Simulation summary

DFT-r2SCAN predicts that monoclinic CsAg₂VSe₃S (space group C2) has a volume of 29 Å³ per atom.
r2SCAN+U gives monoclinic Sr₂MnSn₂O₈ (space group C2/m) a calculated band gap of 2.9 eV.
DFT-HSE06 gives monoclinic Na₂DyReO₆ (space group P2₁/c) (remark: 4f levels left out) a calculated least direct gap of 3.20 eV.
DFT-r2SCAN predicts that tetragonal PrCoGe (space group P4/nmm) (remark: 4f levels left out) has a calculated band gap of 0.0 eV.
DFT-r2SCAN predicts that a tetragonal Na₁₄Li(101) slab (space group I4/m) has a work function of 2.7 eV.
DFT-r2SCAN gives Fe2Co3P (space group P-3m1) a density of 7.93 g/cm³, a cohesive energy of 4.69 eV/atom and a states at Fermi level of 0.522 per eV per atom.
DFT-PBEsol predicts that orthorhombic CaTiN₂ (space group Pmc2₁) has a volume of 14 Å³ per atom. In experiments on CaTiN2 (Pmmn), the volume is 13.41 Å³/atom (293 K, diffraction).
r2SCAN+rVV10 gives trigonal Li₉Sr₂Cu₁₉ (space group P3̄m1) a density of 4.90 g/cm³, an energy above competing phases of 47 meV/atom, a cohesive energy of 3.21 eV/atom and a states at Fermi level of 0.36 per eV per atom.
r2SCAN+rVV10 predicts that monoclinic Ge₃F₈ (space group P2₁/c) has a hole self-trapping energy of 1.50 eV and a depth of the self-trapped hole's level of 3.49 eV.
DFT-r2SCAN predicts that NaLiB12C2 (space group Imma) has a formation energy of -0.2 eV per atom.
DFT-r2SCAN gives Be3TeSe2 (space group P3m1) an electronic permittivity by r2SCAN of 6.09.
DFT-r2SCAN predicts that a cubic MgTi₃N(111) slab (space group Pm3̄m) has a surface energy of 2.2 J/m².